Simulation summary

formula, symmetry, experimental value, method, result
tetragonal As2FeNiPd2, P-4m2, -, DFT-r2SCAN, magnetic moment 0.00 μB per atom
ReSi2O6, P-31m, -, DFT-r2SCAN, gain of a spin spiral over the lowest collinear order 0.8 meV per magnetic atom; twist of the spin spiral 636 ° per nm; period of the spin spiral 6 Å; angle from collinear of the spiral's nearest spins that turn 22 °
orthorhombic sodium aluminum carbonate hydroxide, Imma, volume = 9.84 Å³/atom (diffraction), the RPA on the volume (on PBEsol's orbitals), volume by the RPA 9.94 Å³ per atom
orthorhombic MgSe5Si2, Pmma, -, r2SCAN+rVV10, density 3.97 g/cm³; cohesive energy 3.84 eV/atom